DFT results

We ran PBEsol on α-quartz SiO2 (space group P3221) (+0.75% uniaxial strain along [0001]) and found that its theoretical E_g^dir is 5.976 eV. In the lab, unstrained SiO2 (P42/mnm) shows an optical gap of 8.75 eV (single crystal, 290 K, optical absorption threshold). When AuI (space group P63mc) is calculated with HSE06, the theoretical band gap is 0.27 eV. When BiScO3 (space group P3m1) is calculated with PBEsol, the wavenumber of the lowest-lying optical phonon at the Brillouin zone centre (negative if imaginary) is 98.68 cm-1 and the average high-frequency dielectric constant is 7.055. When a two-dimensional (2D) nanosheet of MoSeTe (biaxial in-plane strain ε = -1.2%) is calculated with LDA, the E(ε) − E(0) is 4.431 meV/atom and the mean in-plane 2D stress (positive = tensile) is -1.684 N/m. We ran r²SCAN on L12 AuPd3 (space group Pm-3m) and found that its mean density of states in a window of roughly ±0.2 eV centred on E_F is 1.172 states/eV per atom. We ran PBE on WMoCo2Al4 (space group Pmm2) (+0.5% biaxial strain in the (001) plane) (remark: not the ground state) and found that its cell parameter a is 3.526 Å, its cell parameter along the b axis is 3.878 Å, its lattice constant c is 8.194 Å, its crystallographic density D_x is 7.493 g/cc, its nearest-neighbor distance averaged over all atoms is 2.592 Å and its smallest first-neighbour distance of cobalt is 2.560 Å. When PbZnSSe (space group R3m) is calculated with WC, the CBM effective mass is 0.43 m_e. When MgSiAs2O8 (space group Amm2) (-2% axial strain in the [010] direction) is calculated with r²SCAN, the cell parameter a is 5.813 Å, the cell parameter along the b axis is 6.267 Å, the lattice constant c is 7.283 Å, the crystallographic density D_x is 4.134 g/cc, the nearest-neighbor distance averaged over all atoms is 1.709 Å and the smallest first-neighbour distance of silicon is 1.786 Å. When Mg2Hg2SeTe3 (space group Cm) is calculated with PBE (remark: doubtful: the gap is so narrow that the bands may be inverted), the m_h* (harmonic average over directions) is 0.103 m_e. We ran GFN1-xTB (tight binding) on Mo2SSe3 (space group P3m1) (remark: doubtful: it relaxed to a cell whose proportions differ from the given one's by over 8%) and found that its volume per atom is 19.6 Å³ per atom. We ran GFN1-xTB (tight binding) on alpha-Sn and found that its estimated Vickers hardness (empirical correlation) is 2.640 GPa, its longitudinal sound speed in the polycrystalline material is 3.783 km s⁻¹, its transverse elastic wave velocity in the polycrystal is 1.747 km s⁻¹ and its Debye temperature from elastic constants is 180.1 K. Measurements on it find a Debye temperature of 210 K (gray). Measurements on Sn (I41/amd) find a Vickers hardness of 5 kgf/mm² (typical value), a longitudinal speed of sound of 3380 m/s (293 K) and a transverse speed of sound of 1.67 km/s (293 K, isotropic solid). We ran PBE on BaCaNI (space group Pmm2) and found that its mean density of states in a window of roughly ±0.2 eV centred on E_F is 0.123 states/eV per atom.